DFT results

We ran DFT-PBE on an oxygen-for-nitrogen substitution (O_N) (next to 3 Ge) in ordered Ge1.5Si1.5N4 (space group P-6, hexagonal) (12.5% O doping) and found that its lattice parameter a is 8.031 angstrom, its unit-cell edge length c is 3.020 angstrom, its average nearest-neighbor distance at the 3-coordinate dopant site is 1.958 angstrom and its change in average atomic volume is 3.893 %.
When a tellurium-for-iodine substitution (Te_I) in SbSI (space group Pnma, orthorhombic) (25% Te doping) is calculated with PBE+D3(BJ), the lattice parameter a is 8.416 angstrom, the cell parameter along the b axis is 3.960 angstrom, the unit-cell edge length c is 10.09 angstrom, the average nearest-neighbor distance at the 2-coordinate dopant site is 2.970 angstrom and the change in average atomic volume is -2.726 %.
We ran DFT-PBE on ordered Sn0.1Ge0.2Si0.7 (space group Cm, monoclinic) and found that its lattice parameter a is 6.905 angstrom, its cell parameter along the b axis is 3.987 angstrom and its unit-cell edge length c is 16.46 angstrom.
We ran DFT (LDA) on TiNbRu4Al2 (space group P4/mmm, tetragonal) and found that its lattice parameter a is 4.269 angstrom and its unit-cell edge length c is 6.039 angstrom.
We ran DFT-PBE on S substituting for P (site 3 of 3) in In3Ga2P3As2 (space group Cm) (1 in 9) and found that its lattice parameter a is 13.81 angstrom, its cell parameter along the b axis is 4.173 angstrom, its unit-cell edge length c is 10.21 angstrom, its average nearest-neighbor distance at the 4-coordinate dopant site is 2.622 angstrom and its change in average atomic volume is 1.346 %.
When a phosphorus-for-nitrogen substitution (P_N) in rock salt TiN (space group Fm-3m, cubic) (substituted fraction x = 1/16) is calculated with DFT (r2SCAN), the lattice parameter a is 4.294 angstrom, the average nearest-neighbor distance at the 6-coordinate dopant site is 2.295 angstrom and the change in average atomic volume is 3.901 %.
When β-Mn2V2O7 is calculated with DFT-PBE, the lattice parameter a is 6.407 angstrom, the cell parameter along the b axis is 8.763 angstrom and the unit-cell edge length c is 5.061 angstrom. As measured, it has a = 6.713, b = 8.725, c = 4.969 Å (beta, monoclinic, diffraction, on the paper's own axes).
We ran DFT (r2SCAN) on HfNbC2 (space group P4/mmm, tetragonal) and found that its lattice parameter a is 3.225 angstrom, its unit-cell edge length c is 4.537 angstrom, its mass per unit volume is 10.40 g/cm3, its mean nearest-neighbour distance is 2.268 angstrom and its closest atom–atom distance is 2.268 angstrom.
When NaIn (space group Pm-3m, cubic) is calculated with DFT-PBE, the lattice parameter a is 3.793 angstrom, the mass per unit volume is 4.194 g/cm3, the mean nearest-neighbour distance is 3.285 angstrom and the closest atom–atom distance is 3.285 angstrom. As measured, NaIn (B32, Fd-3m) has a density of 4.7 g/cm³.
We ran DFT-PBEsol on Ga substituting for Au in AuCd3 (space group Pm-3m) (1 in 8) and found that its lattice parameter a is 4.249 angstrom, its average nearest-neighbor distance at the 12-coordinate dopant site is 3.026 angstrom and its change in average atomic volume is 1.083 %.
We ran DFT-PBEsol on gamma′-NbCo3 and found that its lattice parameter a is 3.583 angstrom.
When SnSi5 (space group I-4m2) is calculated with DFT-PBEsol, the lattice parameter a is 3.969 angstrom and the unit-cell edge length c is 16.90 angstrom.